Simulation summary

HfTiCo₂Ge₄ (P4mm, No. 99) / r2SCAN / C33: 196.6 GPa / C44: 95.85 GPa / Poisson's ratio (Voigt–Reuss–Hill average): 0.248 / polycrystalline P-wave velocity: 5.362 km s⁻¹ / shear sound speed (polycrystalline): 3.105 km s⁻¹ / Debye temperature (elastic): 416.3 K
Ru₂PdNiSiGe₃ (Pm, No. 6) / PBEsol / volume: 14.2 Å3/atom
LuPt₅As (P4/mmm, No. 123) / PBEsol / volume: 16.4 Å3/atom
YBO₂Se (Cmc2₁, No. 36), +2.4% [010] uniaxial strain, lateral dimensions fixed / AM05 / E_strained − E_unstrained: 2.414 meV atom⁻¹ / uniaxial normal stress (compression negative): 1.642 GPa
Fe6Co2Pt3Ni (Amm2), +2.25% biaxial strain in the (100) plane, other dimensions held / PBEsol / total magnetic moment per atom: 1.78 μ_B/atom
Mn₄Rh₄Ir₃PtSi₄ (P4̄3m, No. 215) / LDA / total magnetic moment per atom: 1.10 μ_B/atom
HfSi₃C₄ (Amm2, No. 38), ordered Imm2 structure with 42% unlike-atom pairs / evGW0@r²SCAN / strong-absorption onset (α = 10 μm⁻¹): 3.246 eV / optical reflectivity at a wavelength of 589 nm: 26.88 % / refractive index n (λ = 589 nm): 3.153 / 589 nm extinction coefficient: 0.001 / refractive index n (λ = 193 nm): 2.757 / 193 nm extinction coefficient: 1.929
LiScTe₂ (Pnnm, No. 58) / LDA (remark: doubtful: it includes the strain energy of another functional's geometry) / energy difference ΔE with respect to the P3̄m1 ordered configuration: 35.04 meV atom⁻¹
La2FeRhGe4 (Amm2) / LAK (remark: doubtful: it includes the strain energy of another functional's geometry) / E_f: -0.55 eV per atom
TiPdGe (P6̄2m, No. 189), [0001] axis strained uniaxially by +0.8% / r2SCAN / volume: 15.6 Å3/atom [experiment: unstrained TiPdGe (P-62m): volume = 15.52 Å³/atom (293 K, diffraction)]
La2CoIr3B4C2 (P42/mcm) / BEEF-vdW (remark: doubtful: it includes the strain energy of another functional's geometry) / E_f: -0.53 eV per atom
UPdSb₂ (P4/nmm, No. 129) / LDA (remark: not the ground state) / electronic density of states near the Fermi level (within about 0.2 eV): 2.169 states/eV per atom / electron spin polarization in an energy window around E_F: 81.33 % / largest local magnetic moment (spin contribution): 1.566 μB